DFT results

With DFT (LDA), we obtain for Ge1 O5 W1 (No. 51) (uniaxially strained by +0.5% along [100]) (remark: doubtful) an electronic DOS in a window of about ±0.4 eV centered on the Fermi energy of 0.170 states/eV per atom. With HSE06@PBE, we obtain for Ge1 N2 O1 Si1 (No. 8) (uniaxially strained by +3% along [010]) a calculated smallest valence-to-conduction band gap at the same k-point of 4.688 eV. Calculations on trigonal Te with DFT-PBE (remark: without LO-TO splitting) yield a maximum zone-center phonon frequency (no LO-TO splitting) of 130 cm^-1. Experiment gives it a highest zone-centre phonon of 142 cm⁻¹ (crystalline tellurium, Raman scattering). Calculations on Fe1 La2 Li1 O6 (No. 148) ((0001) biaxial strain, ε = +2.4%) with DFT-HSE06 yield a largest atomic spin magnetic moment of 2.641 Bohr magnetons. With DFT-PBEsol, we obtain for B2 LuMg a calculated band gap of 0.00 eV. With DFT-PBE, we obtain for Co7 Mo4 Ta2 (No. 160) a net spin moment of 0.05 μB/atom. Calculations on Co1 Fe6 Pd1 (No. 38) with DFT-PBEsol yield a cell parameter a of 4.017 Å, a cell length b of 5.770 Å, a cell parameter along the c axis of 8.085 Å, a mass density of 8.868 g/cm^3, an average distance from each atom to its closest neighbor of 2.445 Å and a shortest center-to-vertex distance in the Pd coordination polyhedron of 2.477 Å. With MACE-MPA-0 (machine-learned potential), we obtain for Al2 Ga1 In1 N4 (No. 111) ((100) biaxial strain, ε = +3%) a mean atomic volume of 12.3 Å³ per atom. With DFT-PBE, we obtain for Co5 Cu3 (No. 187) ((0001) biaxial strain, ε = -2.4%) a net spin moment of 1.01 μB/atom. Calculations on Hf2 Nb1 O8 Zr1 (No. 38) with DFT (LDA) yield a mean atomic volume of 10.5 Å³ per atom. With DFT-PBE, we obtain for Cd4 S1 Se1 Te2 (No. 10) an E_f of -0.36 eV per atom. With LAK, we obtain for Pb4SiGe5 (Imm2) (remark: doubtful: it includes the strain energy of another functional's geometry) an E_f of 0.26 eV per atom. With GFN1-xTB (tight binding), we obtain for a two-dimensional crystal of ordered W0.5Mo0.5S2 (in-plane uniaxial ε = +6%, ⊥ shortest lattice translation, other dimensions kept constant) a calculated band gap of 1.11 eV. Calculations on Hf1 Nb1 O8 Ti2 (No. 35) (strained +1.5% in shear between [100] and [001]) with DFT-HSE06 yield a net spin moment of 0.08 μB/atom. With r²SCAN+rVV10, we obtain for Co4FePt3 (I4/mmm) (+1% biaxial strain in the (001) plane) (remark: doubtful) a spin polarization P close to the Fermi level of -70.74 %. Calculations on Ga1 In1 N4 Sc2 (No. 139) ((001) biaxial strain, ε = +3%) with MACE-MPA-0 (machine-learned potential) yield a mean atomic volume of 11.9 Å³ per atom. Calculations on Cu1 H2 K1 O2 (No. 5) with DFT-PBEsol yield an E_f of -0.98 eV per atom. Calculations on Cu1 O2 Sn1 (No. 99) ((001) biaxial strain, ε = +1.5%) with DFT (LDA) yield a mean atomic volume of 14.6 Å³ per atom. Calculations on Ca1 O4 Sn3 (No. 8) with vdW-DF-cx (remark: doubtful) yield a directional harmonic mean hole mass ⟨1/mh*⟩⁻¹ of 1.101 m0. With DFT-PBE, we obtain for ordered Hf0.125Ti0.875Si (No. 47) (uniaxially strained by +0.8% along [010]) an electronic DOS in a window of about ±0.4 eV centered on the Fermi energy of 0.573 states/eV per atom. With DFT-PBE, we obtain for h-MgO (uniaxial strain ∥ [0001]: +2.25%, transverse dimensions constant) an energy relative to the unstrained structure of 3.670 meV per atom and a stress along the uniaxial loading direction (positive for tension) of 4.715 GPa. With WC, we obtain for Ge6 Pb2 Si3 Sn1 (No. 157) ((0001) biaxial strain, ε = -2.4%) a mean in-plane stress σ∥ (positive = tensile) of -3.480 GPa. With DFT-r2SCAN, we obtain for In2 N5 Sc2 Y1 (No. 44) ((001) biaxial strain, ε = +1%) a cell parameter a of 3.318 Å, a cell length b of 4.727 Å, a cell parameter along the c axis of 16.26 Å, a mass density of 6.231 g/cm^3, an average distance from each atom to its closest neighbor of 2.293 Å and a shortest center-to-vertex distance in the Sc coordination polyhedron of 2.269 Å. With DFT-r2SCAN, we obtain for Ge1 S4 Y2 (No. 119) a calculated smallest valence-to-conduction band gap at the same k-point of 1.571 eV. Calculations on marcasite FeS2 (No. 58) with WC yield a calculated smallest valence-to-conduction band gap at the same k-point of 1.272 eV. With SCAN, we obtain for C1 W1 (No. 186) (remark: doubtful: it includes the strain energy of another functional's geometry) an E_f of 0.55 eV per atom. Measurements on C1 W1 (α, P-6m2) find a formation enthalpy of -9.67 kcal/mol, or -0.21 eV/atom (298.15 K). Calculations on a two-dimensional crystal of Mo1 O10 Si1 V2 (uniaxial strain of +1.5% in the sheet plane, transverse to the shortest primitive vector) with DFT-PBEsol yield an average distance from each atom to its closest neighbor of 1.668 Å, a separation of the outermost nuclei along the surface normal of 5.989 Å, a shortest center-to-vertex distance in the Si coordination polyhedron of 1.659 Å, a maximum first-shell Si–neighbour separation r_max of 1.660 Å and an in-plane strain perpendicular to the loading direction of 0.196 %. With PET-OMat-S (machine-learned potential), we obtain for Mn3 Pt2 Re3 (No. 187) (remark: without LO-TO splitting) a maximum zone-center phonon frequency (no LO-TO splitting) of 240 cm^-1. Calculations on Be2 Cl1 In1 N2 (No. 187) with DFT-PBE yield a mean atomic volume of 11.4 Å³ per atom. Calculations on ordered AlP0.6As0.4 (No. 160) with GFN1-xTB (tight binding) (remark: without LO-TO splitting) yield a maximum zone-center phonon frequency (no LO-TO splitting) of 431 cm^-1. Calculations on Ga1 In3 P2 Sb2 (No. 35) (external pressure of 3 GPa) with optB86b-vdW yield a mean atomic volume of 27.5 Å³ per atom. Calculations on Ca4 Ge1 N4 (No. 14) ((010) biaxial strain, ε = -3%) with PET-OMat-S (machine-learned potential) yield an energy relative to the unstrained structure of 17.63 meV per atom and a mean in-plane stress σ∥ (positive = tensile) of -6.224 GPa.